Computed values

In the lab, TaPbSe2 (P-6m2) at ambient pressure shows a volume of 23.96 Å³/atom (diffraction). According to DFT-PBE, TaPbSe2 (space group P-6m2) (at 1 GPa) has a volume of 24.6 Å³/atom.
According to DFT-PBE, Ti$_{6}$AlSb (space group P$\bar{6}$m2, hexagonal) (at 7.5 GPa) has a density of states within about 0.2 eV of the Fermi level of 1.003 states/eV per atom.